hybrid DFT (HSE06) run on Cu2Li2SeTe (P4mm, no. 99) finished: calculated largest energy gap near the Fermi level = 1.790 eV, calculated energy separation between the highest filled and lowest empty states = 1.790 eV
r2SCAN+D3(BJ) run on Ga3InAs4 (P-43m, no. 215), Sn_Ga, 1 in 12 finished: calculated largest energy gap near the Fermi level = 0.319 eV, calculated energy separation between the highest filled and lowest empty states = 0.000 eV; vs observed: In0.25Ga0.75As (alloy, F-43m): band gap = 1.18 eV (film, strained on GaAs, optical measurement)
PBE+D3 run on SnGeSi4N8 (Pm, no. 6) finished: calculated largest energy gap near the Fermi level = 2.637 eV, calculated energy separation between the highest filled and lowest empty states = 2.637 eV
hybrid DFT (HSE06) run on manganese monoxide (R-3m, no. 166), V_Mn[0], 28-atom cell finished: calculated largest energy gap near the Fermi level = 1.915 eV, calculated energy separation between the highest filled and lowest empty states = 0.183 eV, total spin magnetic moment of the cell = 3 μ_B, largest local magnetic moment (spin contribution) = 4.532 μ_B; vs observed: undoped MnO (Fm-3m): band gap = 3.6 eV
hybrid DFT (HSE06) run on CdZn2O3 (P3m1) finished: calculated largest energy gap near the Fermi level = 1.402 eV, calculated energy separation between the highest filled and lowest empty states = 1.402 eV
WC run on zinc-blende InP (F-43m), Cd substituting for In, 1 in 16 finished: calculated largest energy gap near the Fermi level = 0.499 eV, calculated energy separation between the highest filled and lowest empty states = 0.000 eV; vs observed: undoped InP (F-43m): band gap = 1.3 eV (300 K)
PBE0@PBE run on Mo2STe3 (P3m1, no. 156) finished: calculated largest energy gap near the Fermi level = 1.359 eV, calculated energy separation between the highest filled and lowest empty states = 1.359 eV
r2SCAN+D3(BJ) run on Bi2InSbTe3Se3, sheet finished: calculated largest energy gap near the Fermi level = 0.931 eV, calculated energy separation between the highest filled and lowest empty states = 0.931 eV